orthorhombic SrZrO3 (space group No. 62) by PBE -> formation energy from the elements -3.32 eV per atom; vs measured: formation enthalpy -1767.3 kJ/mol (298 K)
monoclinic ordered Zr0.5Ti0.5O2 (space group No. 12) by LDA (remark: doubtful: it includes the strain energy of another functional's geometry) -> formation energy from the elements -3.54 eV per atom; vs measured: ZrTiO4 (alloy, Pbcn): formation enthalpy -2024 kJ/mol (298.15 K, oxide-melt solution calorimetry)
monoclinic ordered Hf0.5Zr0.25Ti0.25S2 (space group No. 10), isolated sheet, 1L by PBE+D3(BJ) -> formation energy from the elements -1.51 eV per atom
orthorhombic Ti2NbVSi8 (space group No. 21) by PBEsol -> formation energy from the elements -0.63 eV per atom
rhombohedral InSbTe3 (space group No. 160) by revPBE+D3(BJ) (remark: doubtful: it includes the strain energy of another functional's geometry) -> formation energy from the elements -0.18 eV per atom
tetragonal CaPd2Ge2 (space group No. 139) by MACE-MPA-0 (machine-learned potential) -> formation energy from the elements -0.72 eV per atom
monoclinic ordered Sn0.75Si1.25C (space group No. 6) by r2SCAN -> formation energy from the elements 0.61 eV per atom
orthorhombic TaNbMoP3 (space group No. 38) by r2SCAN -> formation energy from the elements -0.92 eV per atom
orthorhombic TiNiGe2 (space group No. 31) by PET-OMat-S (machine-learned potential) -> formation energy from the elements -0.32 eV per atom
tetragonal RuCoNiCu (space group No. 119) by LDA (remark: doubtful: it includes the strain energy of another functional's geometry) -> formation energy from the elements 0.20 eV per atom
monoclinic NbVMoO8 (space group No. 8) by PBEsol -> formation energy from the elements -2.34 eV per atom
rhombohedral ordered CdI1.5Cl0.5 (space group No. 166), isolated sheet, 1L by r2SCAN+D3(BJ) -> formation energy from the elements -0.99 eV per atom
tetragonal HfSnO4 (space group No. 109) by PBEsol -> formation energy from the elements -2.67 eV per atom
monoclinic TiSnS4 (space group No. 10), isolated sheet, 1L by PBE+D3(BJ) -> formation energy from the elements -0.80 eV per atom
TaNbP2O10 (space group P4mm) by PBE -> formation energy from the elements -2.54 eV per atom
HfSe2 (space group P63/mmc), sheet, 1 layer by PBE+D3(BJ) -> formation energy from the elements -1.06 eV per atom
trigonal SnSi5 (space group No. 156) by SCAN (remark: doubtful: it includes the strain energy of another functional's geometry) -> formation energy from the elements 0.12 eV per atom
monoclinic PbSi2Ge3 (space group No. 8) by PBE -> formation energy from the elements 0.18 eV per atom
monoclinic ordered BeBr1.5Cl0.5 (space group No. 8) by PBEsol+D3 -> formation energy from the elements -1.29 eV per atom
rhombohedral CrPI (space group No. 160), isolated sheet, 1L by LDA (remark: doubtful: it includes the strain energy of another functional's geometry) -> formation energy from the elements 0.09 eV per atom
SrInSn (space group P63/mmc) by r2SCAN -> formation energy from the elements -0.63 eV per atom
GeSb2Te4 (space group R3m) by PET-OMat-S (machine-learned potential) (remark: doubtful: it includes the strain energy of another functional's geometry) -> formation energy from the elements -0.11 eV per atom; vs measured: GeSb2Te4 (phase not stated): formation enthalpy -92 kJ/mol
PdNiSi2 (space group P4mm) by PET-OMat-S (machine-learned potential) -> formation energy from the elements -0.43 eV per atom
Sb2AsNF (space group C2/m) by PBE -> formation energy from the elements -0.32 eV per atom